[PBEsol+DMFT] La3Fe2O3P2 [I4/mmm], +1.5% shear strain between [100] and [001]: calculated electronic band gap = 0.00 eV
[B1WC] CdI2-type hafnium diselenide, +3% [1-100] uniaxial strain: calculated electronic band gap = 1.24 eV [expt.: unstrained HfSe2 (P-3m1): band gap 1.1 eV]
[r²SCAN] Pd10SeS7 [P1], +1% uniaxial strain along [010]: maximum distance from Pd to its first-shell neighbors = 2.717 angstrom, average transverse strain = -0.416 %
[r²SCAN+rVV10] Mn3MoTe8 [R-3m]: net magnetization = 0.95 μB per atom
[M11] BaB2O4 [R3c]: calculated minimum direct energy gap = 11.78 eV
[PBEsol+SOC] Fe2Pt5Zn [I4/mmm], AFM stacking of FM (100) layers: density of electronic states g(E) within roughly 0.4 eV on either side of the Fermi level = 0.914 states/eV per atom, max. atomic spin moment ms = 2.931 μB, max. abs. orbital moment on a single atom = 0.058 μB
[r²SCAN] Ag4Ge3Sr [P4/mmm]: enthalpy of formation = -0.14 eV/atom
[rev-vdW-DF2] Br2I2SeW [P1] (remark: doubtful): effective mass of electrons = 1.58 mₑ
[r²SCAN+rVV10] ordered WS1.5Se0.5 [R3m], ε_biax = -3.6% in the (0001) plane: calculated electronic band gap = 1.07 eV
[MACE-MPA-0+D3(BJ) (machine-learned potential)] AgCd2AlTe4 [I-42m]: isotropic shear modulus μ (Hill approximation) = 12.11 GPa, Hill Young's modulus EH = 33.10 GPa, c11 = 51.18 GPa, c12 = 36.34 GPa, c13 = 37.70 GPa, c33 = 48.47 GPa
[optPBE-vdW] Ca2RuAu3O6 [C2/m]: net magnetization = 0.20 μB per atom
[MACE-MPA-0 (machine-learned potential)] Mn4Pt3 [R3], 5 GPa (remark: not the ground state): cell volume per atom = 14.1 Å^3/atom
[r²SCAN] Au2InPd [I4/mmm]: cell volume per atom = 17.5 Å^3/atom
[PET-OMat-S (machine-learned potential)] Bi4CuIn2Ni [P3m1]: compression modulus = 52 GPa
[SevenNet-l3i5 (machine-learned potential)] Au4HfScSi2 [Amm2], -2.4% equibiaxial strain in (001), other strain components zero: elastic strain energy = 20.94 meV per atom, mean biaxial stress (tension positive) = -8.416 GPa
[PBEsol+SOC] cubic calcium manganite (remark: not the ground state): density of electronic states g(E) within roughly 0.2 eV on either side of the Fermi level = 0.450 states/eV per atom, max. atomic spin moment ms = 2.566 μB, max. abs. orbital moment on a single atom = 0.032 μB [expt.: CaMnO3 (perovskite, Pnma): ordered moment 2.7 μB (for Mn, 97% of Mn as Mn4+)]